Simulation summary

We ran PET-MAD-S 1.6+D3(BJ) (machine-learned potential) on ordered Sc₀.₅In₀.₅N [No. 166] and found that its arithmetic mean of the Voigt and Reuss shear moduli is 119.3 GPa, its Young's modulus (Voigt–Reuss–Hill average) is 298.8 GPa, its second-order elastic constant C11 is 396.3 GPa, its second-order elastic constant C12 is 113.3 GPa, its second-order elastic constant C13 is 101.2 GPa and its second-order elastic constant C33 is 385.1 GPa. We ran PET-OMat-S (machine-learned potential) on Cu3Au-type Au₃Pd (+3% axial strain along [001] at fixed cross-section) and found that its E_strained − E_unstrained is 7.162 meV/atom and its applied uniaxial stress (σ > 0 for tension) is 4.329 GPa. We ran MS2 on Mo₅WNb [No. 42] (-0.8% [001] uniaxial strain) and found that its calculated energy band gap is 0.00 eV. We ran PET-MAD-S 1.6+D3(BJ) (machine-learned potential) on TaInS₂Se₂ [No. 6] and found that its volume per atom is 23.5 Å^3/atom. When wolframite-type magnesium tungsten oxide [No. 13] is calculated with DFT (PBEsol), the minimum first-shell coordination distance d_min of W is 1.804 Å and the longest W bond length in the first coordination shell is 2.122 Å. We ran PET-OMat-S (machine-learned potential) on Hg₃Mg₃As₂P [No. 174] and found that its ΔEf is -0.14 eV/atom. We ran HSE06@PBE on tantalum(V) oxide [No. 59] and found that its calculated energy band gap is 4.09 eV. Experiment gives Ta2O5 (phase not stated) a band gap of 4.2 eV (300 K). We ran r2SCAN meta-GGA on silver(I) chromate [No. 63] (remark: doubtful) and found that its CBM effective mass is 1.70 m_e. When MoW₂ [No. 69] is calculated with EAM (force field), the volume per atom is 15.8 Å^3/atom. We ran DFT (PBEsol) on 4H-zinc(II) selenide [No. 186] (remark: without LO-TO splitting) and found that its highest Γ-point phonon frequency is 235 cm^-1. Measurements on ZnSe (zinc blende, F-43m) find a highest zone-centre phonon of 205 cm⁻¹ (powder, 300 K, Raman scattering). We ran DFT (PBE) on a two-dimensional (2D) nanosheet of CdPbBr₄ and found that its hole effective mass (harmonic mean over directions) is 1.123 m_e. When AgAlS2 [P3m1] is calculated with r2SCAN meta-GGA, the calculated direct band gap is 2.396 eV. In experiments on AgAlS2 (I-42d), the band gap is 3.13 eV (single crystal, room-temperature gap). When Ni₃Pd [No. 12] (+1.6% [001] uniaxial strain) is calculated with DFT (PBE), the volume per atom is 12.1 Å^3/atom. We ran DFT (PBEsol) on AlGa₂Sc₃N₆ [No. 12] and found that its mean distance between the gallium site and the 6 closest atoms is 2.162 Å. When VBiS₄ [No. 10] is calculated with PBE+D3(BJ), the volume per atom is 20.2 Å^3/atom. We ran MACE-MPA-0 (machine-learned potential) on WNb₄Si [No. 124] and found that its ΔEf is -0.13 eV/atom.